cubic potassium metatantalate; TASK; calculated widest gap near the Fermi level: 3.177 eV; calculated gap between filled and empty levels: 3.177 eV; vs lab value: band gap 3.5 eV (powder, diffuse reflectance)
MgCd3SeTe3 (R3m), neutral Se vacancy, 32-atom cell; GW (G₀W₀@r²SCAN); calculated widest gap near the Fermi level: 1.795 eV; calculated gap between filled and empty levels: 1.795 eV
SnHfSi2O7 (C2); PBEsol; calculated widest gap near the Fermi level: 3.075 eV; calculated gap between filled and empty levels: 3.075 eV
MgC2 (P42/mnm), Be substituting for Mg, 12.5% Be; HSE06 (remark: doubtful: the cell's symmetry or starting geometry may have kept it from a lower structure); calculated widest gap near the Fermi level: 3.771 eV; calculated gap between filled and empty levels: 3.771 eV
In7AlN8 (P3m1), V(N)× (site 1 of 8), 48-atom supercell; HSE06; calculated widest gap near the Fermi level: 0.769 eV; calculated gap between filled and empty levels: 0.000 eV
Ca2MnTaO6 (P2_1/m), V(Ta)×, 40-atom supercell; HSE06; calculated widest gap near the Fermi level: 0.849 eV; calculated gap between filled and empty levels: 0.659 eV; net spin moment of the cell: 11 μB; largest spin moment on one atom: 2.992 μB
Cd3SSeTe (P6_3mc), P(S), 1 of 6 replaced; r²SCAN+rVV10 (remark: doubtful); calculated widest gap near the Fermi level: 0.539 eV
HfGeO4 (I41/a), Ba substituting for Hf, 1 in 4; HSE06; calculated widest gap near the Fermi level: 4.300 eV; calculated gap between filled and empty levels: 0.223 eV; net spin moment of the cell: 2 μB; largest spin moment on one atom: 0.345 μB
BaIn2O4 (I4_1/amd), P(O), 1 of 16 replaced; DD-r²SCANH (remark: doubtful); calculated widest gap near the Fermi level: 1.864 eV; vs lab value: undoped BaIn2O4 (monoclinic, P21/c): band gap 2.8 eV (powder, diffuse reflectance)
scheelite-type yttrium vanadate, Fe(V), 1 of 4 replaced; M06-2X; calculated widest gap near the Fermi level: 4.616 eV; calculated gap between filled and empty levels: 4.616 eV; net spin moment of the cell: 3 μB; largest spin moment on one atom: 3.263 μB; vs lab value: undoped YVO4 (I41/amd): band gap 3.7 eV (phosphor host, Eu activated)
CaH2PbO2Br2 (Cm); HSE06; calculated widest gap near the Fermi level: 4.201 eV; calculated gap between filled and empty levels: 4.201 eV
Al5P4Sb (I-4), S(P), 1 of 16 replaced; r²SCAN; calculated widest gap near the Fermi level: 1.693 eV; calculated gap between filled and empty levels: 0.000 eV
Ca2BiAsO6 (Cmc2_1); HSE06; calculated widest gap near the Fermi level: 4.548 eV; calculated gap between filled and empty levels: 4.548 eV
YSc3Al4N8 (Cm), neutral Al vacancy (site 4 of 4), 48-atom cell; HSE06; calculated widest gap near the Fermi level: 1.603 eV; calculated gap between filled and empty levels: 0.000 eV
Ga5Al2As6Sb (R3m); HSE06; calculated widest gap near the Fermi level: 0.649 eV; calculated gap between filled and empty levels: 0.649 eV
ZnIn5As5Sb (Fmm2), middle pair; HSE06; calculated widest gap near the Fermi level: 0.318 eV; calculated gap between filled and empty levels: 0.000 eV
YScAlInN4 (P2/m), Y(Sc)×, 32-atom supercell; PBEsol; calculated widest gap near the Fermi level: 1.384 eV; calculated gap between filled and empty levels: 1.384 eV
Cs3ReO5 (Cmcm); MN15; calculated widest gap near the Fermi level: 5.799 eV; calculated gap between filled and empty levels: 5.799 eV
SiO2 (I-42d), Fe substituting for Si, 12.5% Fe; HSE06 (remark: doubtful); calculated widest gap near the Fermi level: 2.251 eV; vs lab value: undoped SiO2 (quartz, P3121): band gap 9.0 eV (approximate)
Mg6NiO8 (Fm-3m), V(O)× (5-fold site), 60-atom supercell; DD-r²SCANH (remark: doubtful); calculated widest gap near the Fermi level: 2.580 eV
Ge3Si (P21/m), P substituting for Ge (site 1 of 3), 1 in 48; HSE06; calculated widest gap near the Fermi level: 0.434 eV; calculated gap between filled and empty levels: 0.000 eV
MgMnVP2O8F2 (P-1), neutral O vacancy (site 3 of 4), 30-atom cell; r²SCAN+rVV10 (remark: doubtful); calculated widest gap near the Fermi level: 0.632 eV
MgZn7O8 (I-4m2); DD-r²SCANH; calculated widest gap near the Fermi level: 3.145 eV; calculated gap between filled and empty levels: 3.145 eV
Zn3Al2Te6 (R3); B3LYP; calculated widest gap near the Fermi level: 2.733 eV; calculated gap between filled and empty levels: 2.733 eV
Ba3Tb2O5Cl2 (I4/mmm), Lu(Tb), 1 of 4 replaced; HSE06 (remark: doubtful); calculated widest gap near the Fermi level: 3.612 eV; calculated gap between filled and empty levels: 3.612 eV
CaBi2ZrO6 (R3), neutral O interstitial, 30-atom cell; HSE06; calculated widest gap near the Fermi level: 4.051 eV; calculated gap between filled and empty levels: 4.051 eV
thortveitite-type scandium digermanate, Se(Ge), 1 of 8 replaced; r²SCAN+D3(BJ)-ATM; calculated widest gap near the Fermi level: 3.900 eV; calculated gap between filled and empty levels: 3.900 eV
ScAgTe2 (P-3m1), Se(Te), 5.56% Se doping; HSE06; calculated widest gap near the Fermi level: 0.951 eV; calculated gap between filled and empty levels: 0.951 eV
wurtzite-stannite Cu2HgSiSe4, Ti(Hg), 1 of 4 replaced; HISS (remark: doubtful); calculated widest gap near the Fermi level: 1.548 eV
K2SrZn2S4 (C2/m); HSE06; calculated widest gap near the Fermi level: 3.188 eV; calculated gap between filled and empty levels: 3.188 eV
calcium monoaluminate (P2_1/m), Rh(Ca), 1 of 4 replaced; PBEsol (remark: doubtful); calculated widest gap near the Fermi level: 2.259 eV
YCuW2O8 (P2/c), La(Y), 1 of 4 replaced; r²SCAN; calculated widest gap near the Fermi level: 1.188 eV; calculated gap between filled and empty levels: 1.188 eV